Simulation summary

V2S5 (vanadium(V) sulfide) in Cmmm, at a pressure of 1 GPa
functional: PBE
density of states within about 0.2 eV of the Fermi level: 0.516 states/eV per atom
spin polarisation near the Fermi level: 15.86 %
largest spin moment on one atom: 0.610 μB

awaruite (Ni3Fe)
functional: SCAN
net moment: 1.32 μB per atom
experiment: saturation moment per atom 1.22 μB (single crystal, 300 K, atomically ordered, volume magnetization)

Fe2Ni in I4/mmm
functional: r2SCAN
net moment: 2.07 μB per atom

TiWCu6 in Pmm2
functional: rSCAN
remark: doubtful: it includes the strain energy of another functional's geometry
energy of formation: 0.15 eV per atom

TaVO5 in Pm
functional: PBE
volume: 12.9 Å³ per atom
experiment: TaVO5 (Pnma): volume 16.19 Å³/atom (diffraction)

VWO5 in Pmn2_1
functional: PBEsol
density of states within about 0.4 eV of the Fermi level: 0.236 states/eV per atom
spin polarisation near the Fermi level: 60.42 %

ZnIn2Se2Te2 in C2
functional: r2SCAN
hole mass (harmonic mean over directions): 0.214 m_e

ZnSnO2 in P4mm
functional: PBEsol+D3
computed band gap: 1.40 eV

LaLiH2F2 in R3m
functional: optB88-vdW
remark: doubtful
hole mass (harmonic mean over directions): 0.466 m_e

AlGaO3 in R3c
functional: PET-OMAD-S (machine-learned potential)
volume: 9.1 Å³ per atom

W3MoSe2Te6 in Pm
functional: r2SCAN+D3(BJ)
volume: 25.1 Å³ per atom

PbGe in F-43m
functional: r2SCAN
density: 7.280 g/cm³
mean distance to the nearest neighbour: 2.747 Å
lattice constant a: 6.344 Å
mean distance from the Pb site to its 4 nearest neighbours: 2.747 Å

PbCdO2 in P4mm, on the lattice of PbZnO2
functional: HSE06@PBE
computed band gap: 2.00 eV

SnCdSeTe in Pm
functional: LDA
volume: 26.5 Å³ per atom

GeSn2 in P-3m1
functional: PBEsol
remark: doubtful: it includes the strain energy of another functional's geometry
energy of formation: 0.05 eV per atom

Na4MoWO8 in F-43m, +1.2% uniaxial strain along [110]
functional: HSE06@PBE
computed smallest direct gap: 6.413 eV

NbW2CN2 in P-6m2, under biaxial strain of -2.4% in the (0001) plane
functional: SCAN
density of states within about 0.2 eV of the Fermi level: 0.266 states/eV per atom

wurtzite aluminium arsenide in P6_3mc
functional: GW (G0W0 from PBE)
computed smallest direct gap: 2.480 eV
experiment: AlAs (zincblende, F-43m): smallest direct gap 3.14 eV (300 K, transmission)

LaBiGa2S6 in P4/mmm
functional: PBE
density of states within about 0.2 eV of the Fermi level: 0.227 states/eV per atom

ScInGa2O6 in R3, at 6 GPa
functional: PBEsol
change in volume: -3.115 %

Ru2NiCu in R-3m
functional: PET-OMat-S (machine-learned potential)
remark: without LO-TO splitting
top optical phonon: 255 cm⁻¹

RuNiAl2 in P4/mmm
functional: PET-OMat-S (machine-learned potential)
lowest optical phonon at the zone centre (negative if imaginary): 160.8 cm⁻¹

MgYLuO4 in I4mm
functional: SevenNet-0 (machine-learned potential)
volume: 12.0 Å³ per atom

Sn2AsI in R-3m, at a pressure of 6 GPa
functional: PBE
density of states within about 0.2 eV of the Fermi level: 0.162 states/eV per atom
mean Fermi velocity: 6.230 10⁵ m/s

SiO2 (silicon(IV) oxide) in C2, under biaxial strain of -1% in the (001) plane
functional: Tersoff (force field)
energy relative to the unstrained cell: 1.277 meV/atom
mean in-plane stress, positive in tension: -1.081 GPa

Hf3SnO8 in Immm, in the Ti3SnO8 lattice
functional: HSE06
computed band gap: 5.22 eV

ZrSnTe4 in P-4m2
functional: PBE
computed band gap: 0.00 eV

Hf5C4N in R-3m, under biaxial strain of +1.2% in the (0001) plane
functional: r2SCAN
volume: 12.5 Å³ per atom

B27-titanium monoboride, under biaxial strain of -2% in the (001) plane
functional: PET-MAD-S 1.6 (machine-learned potential)
energy relative to the unstrained cell: 11.48 meV/atom
mean in-plane stress, positive in tension: -8.943 GPa

SnBiSbS4 in I-4m2
functional: WC
remark: doubtful: it includes the strain energy of another functional's geometry
energy of formation: -0.29 eV per atom

ordered AlSb0.75As0.25 in Amm2
functional: PBE
remark: without LO-TO splitting
top optical phonon: 340 cm⁻¹

CdGeI4 in Pm, [010] axis strained uniaxially by -1.5%
functional: PBE+D3(BJ)
volume: 35.1 Å³ per atom